- HZnOF [#62], +3% [100]/[010] shear strain: r2SCAN meta-GGA calculated smallest direct gap 3.401 eV
- Zr5In3 [#65], using the Ti5In3 cell parameters: DFT (PBEsol) (remark: without LO-TO splitting) ω_max(Γ) 272 cm-1
- monoclinic NiWO4, (100) biaxial strain, ε = +3%: HSE06 hybrid DFT (remark: not the ground state; without LO-TO splitting) ω_max(Γ) 901 cm-1 [expt.: unstrained NiWO4 (P2/c): highest zone-centre phonon = 887 cm⁻¹ (powder, Raman scattering)]
- Zr3AgZn2 [#123], (001) biaxial strain, ε = +1.6%: r2SCAN meta-GGA calculated band-gap energy 0.00 eV